Simulation summary

Q: What does B3LYP give for O4Sn2Zr [P4_2/mbc]?
A: The theoretical band gap is 3.4 eV.

Task: estimate the PBEsol+D3(BJ) result for BaGa2Se4 [Cccm] (+2.25% biaxial strain in (010), no Poisson relaxation).
Answer: theoretical band gap 1.9 eV

Q: What does r2SCAN give for Cr5CuSe8 [F-43m] (+2.4% biaxial strain in (001), no Poisson relaxation)?
A: The theoretical band gap is 0.0 eV.

Q: What does PBEsol give for HfGa2-type Al2Ti (-1.5% (001) biaxial strain)?
A: The theoretical band gap is 0.0 eV.

Q: What does WC give for Ag6Au2Mn [P-1] (under uniaxial strain of +2% in the [100] direction)?
A: The theoretical band gap is 0.0 eV.

Q: What does HSE06 give for ordered AgSn0.5Si0.5Te2 [P1] (+4.5% strain along the [010] axis, no transverse cell relaxation)?
A: The theoretical band gap is 0.6 eV.

Q: What does LAK give for AsHfPd [P-62m]?
A: The theoretical band gap is 0.0 eV.

Q: What does PBEsol give for GeLi2RaSe4 [I-42m] (under uniaxial strain of -1.6% in the [100] direction)?
A: The theoretical band gap is 1.3 eV.

Q: What does r2SCAN+D3(BJ) give for Pt2SSe5V [P3m1]?
A: The theoretical band gap is 0.0 eV.

Task: estimate the r2SCAN result for hexagonal GaP (6 GPa).
Answer: theoretical band gap 1.7 eV
In experiments on GaP (P63mc), the band gap is 2.19 eV (nanostructure, film, 10 K, photoluminescence excitation).

Q: What does HSE06+D3 give for thiourea (CH4N2S) phase VI [Pnma] (6 GPa)?
A: The theoretical band gap is 4.0 eV.

Q: What does WC give for FeGe2Nb [Pmmn] (90° spiral magnetic order)?
A: The theoretical band gap is 0.0 eV.

Q: What does HSE06 give for La5ZnPb3 [P63/mcm] (-1.6% biaxial strain in the (0001) plane)?
A: The theoretical band gap is 0.0 eV.

Q: What does PBEsol+DMFT give for NiO6Ta2 [Cmmm] (remark: not the ground state)?
A: The theoretical band gap is 2.6 eV.

Task: estimate the PBE0 result for RbNa5As2 [Immm] (+0.5% biaxial strain in the (010) plane).
Answer: theoretical band gap 0.9 eV

Task: estimate the LDA result for ordered Hf0.5Ti0.5F3 [Fm-3m].
Answer: theoretical band gap 0.0 eV